crystal  space group  method  mean atomic volume [A^3/atom]  expt.
MgMoN$_{2}$  R3m  r2SCAN  9.7  MgMoN2 (P63/mmc): volume = 9.68 Å³/atom (298 K, diffraction)